{"formula": "Y2FeNi", "sg": "P4/mmm", "xc": "DFT (r2SCAN)", "unit-cell edge length a [Å]": 3.385, "cell parameter along the c axis [Å]": 6.970, "theoretical density [g cm⁻³]": 6.080, "average nearest-neighbour interatomic distance [Å]": 2.942, "average distance from Fe to its 8 nearest neighbors [Å]": 2.998}
{"formula": "HgSe", "sg": "Cmc21", "measured": "HgSe (F-43m): volume = 28.15 Å³/atom (diffraction)", "xc": "PET-OMat-S+D3(BJ) (machine-learned potential)", "volume per atom [Å³ per atom]": 29.6}
{"formula": "Hf3TaCN3", "sg": "Pm-3m", "xc": "DFT (LDA)", "enthalpy of formation [eV/atom]": -1.73}
{"formula": "MgHg3RhNi", "sg": "C2/m", "xc": "BLYP", "N(E) within ~0.2 eV of EF [states/eV per atom]": 0.448}
{"formula": "LaAuGa2", "sg": "R-3m", "case": "-3% biaxial strain in the (0001) plane", "xc": "DFT-PBEsol", "lowest optical phonon frequency at Γ (imaginary shown as negative) [1/cm]": 78.16}
{"formula": "Ti5VAl2C4", "sg": "P3m1", "xc": "DFT (r2SCAN)", "computed band gap [eV]": 0.00}
{"formula": "Hf4N", "sg": "Pm-3m", "xc": "DFT-PBEsol", "volume per atom [Å³ per atom]": 17.7}
{"formula": "AlGaP2Te6Se2", "sg": "P1", "xc": "DFT-PBEsol", "polycrystalline transverse sound velocity [km s⁻¹]": 1.569, "elastic-constant Debye temperature TD [K]": 167.9}